Calculated properties

Measurements on FeCl2 (R-3m) find a saturation moment per atom of 1.467 μB (single crystal, in a saturating field, 4.2 K, saturation magnetisation above the metamagnetic transition). DFT-PBE predicts that FeCl2 (P42/mnm) (remark: not the ground state) has a magnetic moment per atom of 1.33 μB per atom. AM05 gives Fe5 Ni1 (Cmmm, orthorhombic) a magnetic moment per atom of 1.95 μB per atom. DFT-PBE gives the (110) surface of B2 CoFe (Pm-3m) (12.1 Å film) a magnetic moment per atom of 2.28 μB per atom. DFT-PBE predicts that the Co1 Pd1(100) surface (C2/m, monoclinic) (13.1 Å film) has a magnetic moment per atom of 1.13 μB per atom. DFT-PBEsol gives Fe1 Ge2 Ru3 Zn2 (I4mm, tetragonal) a magnetic moment per atom of 0.30 μB per atom. BLYP predicts that the (110) surface of L10 FePd (P4/mmm) (9.4 Å film) has a magnetic moment per atom of 1.67 μB per atom. HSE06+D3(BJ) gives Ca1 O3 Ru1 (Pnma, orthorhombic) a magnetic moment per atom of 0.40 μB per atom. DFT-PBEsol predicts that the fct PtFe(110) surface (5.7 Å film) has a magnetic moment per atom of 1.75 μB per atom. In the lab, Al1 Co2 Fe1 (Fm-3m) shows a saturation moment per atom of 1.32 μB (low temperature compared to Tc, SQUID magnetometry). WC gives Al1 Co2 Fe1 (Fm3̄m, cubic) a magnetic moment per atom of 1.24 μB per atom. WC gives Cu6 Fe1 Hf1 Sb4 (I4mm, tetragonal) a magnetic moment per atom of 0.25 μB per atom. DFT-PBEsol predicts that Br1 Cl5 Co2 Ni1 (Cm, monoclinic) has a magnetic moment per atom of 0.89 μB per atom. rVV10 gives Br4 Cr1 Cu1 (P2/m, monoclinic) a magnetic moment per atom of 0.50 μB per atom. DFT-PBE predicts that an ultrathin sheet of CdI2-type FeBr₂ (5 layers) has a magnetic moment per atom of 1.33 μB per atom. DFT-PBE predicts that TiCo (Pm-3m) (remark: not the ground state) has a magnetic moment per atom of 0.43 μB per atom. revPBE predicts that B1 Co1 Fe1 (Fmmm, orthorhombic) has a magnetic moment per atom of 0.91 μB per atom. Measurements on Fe0.5Ni0.5 (alloy, Fm-3m) find a saturation moment per atom of 1.56 μB (single crystal, 300 K, disordered, volume magnetization). WC predicts that tetrataenite (NiFe) has a magnetic moment per atom of 1.56 μB per atom. DFT (LDA) gives NiAs-type CrSb (remark: doubtful) a magnetic moment per atom of 1.14 μB per atom. LDA (VWN) gives the (111) surface of Ni (Fm-3m) (12.2 Å film) a magnetic moment per atom of 0.65 μB per atom. DFT-PBEsol gives the L12 Ni₃Ga(111) surface (6.1 Å film) a magnetic moment per atom of 0.19 μB per atom. vdW-DF-cx gives Se2 V1 (P3̄m1, trigonal) a magnetic moment per atom of 0.00 μB per atom. PW91 gives the Fe1 Mn1 Pd1 Si1(110) surface (F4̄3m, cubic) (4.1 Å film) a magnetic moment per atom of 1.28 μB per atom. DFT-PBEsol gives Fe2 Ni1 Ru1 (P4/mmm, tetragonal) a magnetic moment per atom of 1.28 μB per atom. When Fe0.25Co0.25Ni0.25Pd0.25 (alloy, Fm-3m) is measured, the saturation moment per atom is 1.478 μB (magnetization isotherm at 50 K). DFT-PBEsol gives Co1 Fe1 Ni1 Pd1 (Pm, monoclinic) a magnetic moment per atom of 1.34 μB per atom. DFT-PBEsol predicts that the L21 Ni₂MnSn(110) surface (6.3 Å film) has a magnetic moment per atom of 1.11 μB per atom.